{"formula": "LaAg5", "sg": "P6/mmm", "xc": "MACE-MPA-0 (machine-learned potential)", "lowest zone-centre optic mode frequency (negative when imaginary) [1/cm]": 24.48}
{"formula": "MgB2CGe", "sg": "Pmn21, No. 31", "xc": "PET-OMat-S (machine-learned potential)", "lowest zone-centre optic mode frequency (negative when imaginary) [1/cm]": -68.53}
{"formula": "Te", "sg": "Cmmm", "xc": "DFT (PBE)", "calculated Eg [eV]": 0.00, "lab value": "Te (hexagonal): band gap 0.32 eV (300 K, direct)"}
{"formula": "MnFeCoNi", "sg": "P2/m, No. 10", "case": "biaxially strained by -2.25% in the (001) plane", "xc": "MEAM (force field)", "E(ε) − E(0) [meV atom⁻¹]": 13.24, "mean in-plane stress σ∥ (positive = tensile) [GPa]": -8.674}
{"formula": "rutile-type CaBr2", "sg": "P42/mnm", "case": "+2% uniaxial strain along [110]", "xc": "DFT (PBE)", "hole effective mass (harmonic mean over directions) [m₀]": 1.824, "E(ε) − E(0) [meV atom⁻¹]": 1.596, "longitudinal stress in uniaxial tension (+) or compression (−) [GPa]": 0.795}
{"formula": "Ga2AlBAs4", "sg": "R3m, No. 160", "xc": "PET-OMat-S (machine-learned potential)", "ΔHf [eV per atom]": -0.14}
{"formula": "NbP", "sg": "I41md", "case": "+1% biaxial strain in the (001) plane, other dimensions held", "xc": "DFT (PBEsol)", "⟨dNN⟩ [Å]": 2.532, "shortest bond length from P to its first coordination sphere [Å]": 2.532, "longest P–X distance (X = first-shell neighbor) [Å]": 2.544}
{"formula": "alpha-silicon nitride", "sg": "P31c, No. 159", "case": "biaxially strained by -1% in the (0001) plane", "xc": "PET-OMat-S (machine-learned potential)", "E(ε) − E(0) [meV atom⁻¹]": 3.167, "mean in-plane stress σ∥ (positive = tensile) [GPa]": -4.771}
{"formula": "HfZrTi2Si4", "sg": "Pmmm", "xc": "PW91", "calculated Eg [eV]": 0.00}
{"formula": "Ti3Nb", "sg": "I4/mmm, No. 139", "xc": "rev-vdW-DF2", "average volume per atom [A^3/atom]": 17.2}
{"formula": "VPtS4", "sg": "P2/m, No. 10", "xc": "WC", "DOS near EF (about ±0.2 eV) [states/eV per atom]": 0.431, "spin polarization P close to the Fermi level [%]": 72.99, "largest local spin magnetic moment μ_spin [Bohr magnetons]": 1.155}
{"formula": "CdZnTe2", "sg": "P-4m2, No. 115", "case": "biaxially strained by -2% in the (001) plane", "xc": "HSE06@PBE", "calculated smallest direct gap [eV]": 1.464}
{"formula": "In2Al5AsSb4P2", "sg": "Cm, No. 8", "case": "-0.5% uniaxial deformation along [100]", "xc": "MACE-MPA-0 (machine-learned potential)", "average volume per atom [A^3/atom]": 27.3}
{"formula": "WMoN2", "sg": "Cc, No. 9", "case": "biaxially strained by -2% in the (001) plane", "xc": "r2SCAN meta-GGA", "average volume per atom [A^3/atom]": 9.9}
{"formula": "Al2Mo", "sg": "P-3m1, No. 164", "xc": "r2SCAN meta-GGA", "DOS near EF (about ±0.2 eV) [states/eV per atom]": 0.544, "average Fermi velocity [10⁵ m/s]": 4.371}
{"formula": "Mg3Ru2", "sg": "P4132, No. 213", "case": "biaxially strained by +1% in the (001) plane", "xc": "PET-OMAD-S (machine-learned potential)", "E(ε) − E(0) [meV atom⁻¹]": 1.532, "mean in-plane stress σ∥ (positive = tensile) [GPa]": 1.572}
{"formula": "Sc2InGaO6", "sg": "R3", "xc": "DFT (PBEsol)", "calculated smallest direct gap [eV]": 3.281}
{"formula": "Hf3Co4Pb4", "sg": "Immm, No. 71", "xc": "DFT (PBE)", "average volume per atom [A^3/atom]": 18.9}
{"formula": "Ga5PAs4", "sg": "I-4m2, No. 119", "xc": "PET-MAD-S 1.6 (machine-learned potential)", "lowest zone-centre optic mode frequency (negative when imaginary) [1/cm]": 62.40}
{"formula": "WMoSe6", "sg": "P4/mmm, No. 123", "xc": "PET-MAD-S 1.6 (machine-learned potential)", "lowest zone-centre optic mode frequency (negative when imaginary) [1/cm]": -65.97}
{"formula": "cubic SrTiO3", "sg": "Pm-3m", "case": "-2% uniaxial strain along [110]", "xc": "DFT (PBEsol)", "calculated smallest direct gap [eV]": 2.072, "lab value": "unstrained SrTiO3 (perovskite, Pm-3m): smallest direct gap 3.75 eV (ellipsometry)"}
{"formula": "Ca2FeTaO6", "sg": "P4/mmm", "xc": "DFT (PBEsol)", "DOS near EF (about ±0.2 eV) [states/eV per atom]": 0.289, "spin polarization P close to the Fermi level [%]": -52.01, "largest local spin magnetic moment μ_spin [Bohr magnetons]": 2.410}
{"formula": "VTaSi4", "sg": "C2/m, No. 12", "xc": "r2SCAN meta-GGA", "average volume per atom [A^3/atom]": 13.6}
{"formula": "B2 IrAl", "sg": "Pm-3m", "case": "at 6 GPa", "xc": "DFT-LDA", "DOS near EF (about ±0.2 eV) [states/eV per atom]": 0.262, "average Fermi velocity [10⁵ m/s]": 4.640}